Benchmark for EuBi2O4I (P4/mmm)

Lattice constant c. Calculations give 9.533 Å with GGA-PBEsol and 9.789 Å with GGA-PBE. In the lab it is 9.582 Å (diffraction).

Lattice constant a. Calculations give 3.981 Å with GGA-PBE and 3.924 Å with GGA-PBEsol. Measurements give 3.932 Å (diffraction).

Volume. Calculations give 19.39 Å³/atom with GGA-PBE, 18.34 Å³/atom with GGA-PBEsol, 17.9 Å³/atom with LDA+U, 18.88 Å³/atom with r²SCAN, 18.71 Å³/atom with HSE06 and 19.44 Å³/atom with MACE-MPA-0 (machine-learned potential). Measurements give 18.52 Å³/atom (diffraction).